First-principles data

Within MACE-MPA-0 (machine-learned potential), LaY2LuO6 in Cm is found to have a V/N of 14.3 Å³ per atom.
Hf3Sb2S3 in P-62m, #189 was studied in MACE-MPA-0 (machine-learned potential), where its V/N equals 22.5 Å³ per atom.
Within PBE, B2 NiAl is found to have a V/N of 12.1 Å³ per atom. Experimentally, it has a volume of 11.96 Å³/atom (diffraction).
Within PET-MAD-S 1.6 (machine-learned potential), HfSi2N4 in R3m is found to have a V/N of 10.0 Å³ per atom.
Within r²SCAN, BaAlSi in P-6m2 is found to have a V/N of 27.8 Å³ per atom.
Li4PCl in R-3m, #166 was studied in PBE, where its V/N equals 18.7 Å³ per atom.
Sn2Si3C4Ge in P1, #1 was studied in PBE, where its V/N equals 14.4 Å³ per atom.
intermetallic NbMo in Cmmm, #65 was studied in PBE, where its V/N equals 16.8 Å³ per atom.
Within PBE, intermetallic PtNiAl3 in P3m1, #156 is found to have a V/N of 15.2 Å³ per atom.
LiNiO2 (lithium nickel oxide) in I41/amd, #141 was studied in PBE, where its V/N equals 8.4 Å³ per atom.
HfWN2 (hafnium tungsten nitride) in P-6, #174 was studied in r²SCAN, where its V/N equals 11.5 Å³ per atom.
Within MACE-MPA-0 (machine-learned potential), InAlN2 in Pmc21 is found to have a V/N of 13.0 Å³ per atom.
intermetallic Fe4MnCo2Pt in P4/mmm, #123 was studied in r²SCAN, where its V/N equals 12.4 Å³ per atom.
Within PBEsol, CsRbAg2F6 (cesium rubidium silver fluoride) in I422, #97 is found to have a V/N of 16.8 Å³ per atom.
Within PBE, ordered Si0.5Sn0.5 in Imm2, #44 is found to have a V/N of 29.4 Å³ per atom.
Within MACE-MPA-0 (machine-learned potential), YbO in Fm-3m is found to have a V/N of 12.9 Å³ per atom. Measurements on YbO (Fm-3m) find a volume of 14.35 Å³/atom (diffraction).